{"compound": "(11-20) Hf2Zr2N3 surface", "space_group": "R3m, No. 160", "system": "4.8-Å-thick slab", "method": "DFT (r2SCAN)", "average DOS within approximately ±0.2 eV of the Fermi level [states/eV per atom]": 0.719}
{"compound": "(10-10) wurtzite CdTe surface", "space_group": "P6_3mc, No. 186", "system": "15.7-Å-thick slab", "experiment": "CdTe (wurtzite, P63mc): band gap 1.53 eV (nanostructure, micro-photoluminescence)", "method": "DFT (PBEsol)", "computed min. direct gap [eV]": 1.249}
{"compound": "InAl2GaSb4", "space_group": "Pmm2, No. 25", "method": "hybrid DFT (HSE06)", "remark": "doubtful: it includes the strain energy of another functional's geometry", "enthalpy of mixing ΔH_mix from the Pmm2 end members InGa3Sb4 and InAl3Sb4 [meV atom⁻¹]": -0.378}
{"compound": "L10 NiFe", "space_group": "P4/mmm", "system": "(110) surface, 3.5 Å film", "method": "DFT (PBEsol)", "E_surf [J/m²]": 2.68}
{"compound": "Ga4P3As", "space_group": "Amm2, No. 38", "experiment": "GaP0.75As0.25 (alloy, F-43m): band gap 2.12 eV (300 K, indirect, single-crystal epitaxial film, optical measurement)", "method": "DFT (PBEsol)", "computed widest band gap in the vicinity of the Fermi level [eV]": 1.240, "computed electronic gap between occupied and empty levels [eV]": 1.240}
{"compound": "HgTi3", "space_group": "Pm-3m, No. 221", "system": "Zn_Hg, substituted fraction x = 1/8", "method": "DFT-LDA", "average DOS within approximately ±0.4 eV of the Fermi level [states/eV per atom]": 1.284}
{"compound": "ZrRuNiSi2", "space_group": "I-4m2, No. 119", "method": "r2SCAN+rVV10", "computed band gap [eV]": 0.00}
{"compound": "(010) TaWSi4 surface", "space_group": "Cmmm, No. 65", "system": "12.0-Å-thick slab", "method": "SevenNet-l3i5 (machine-learned potential)", "E_surf [J/m²]": 1.50}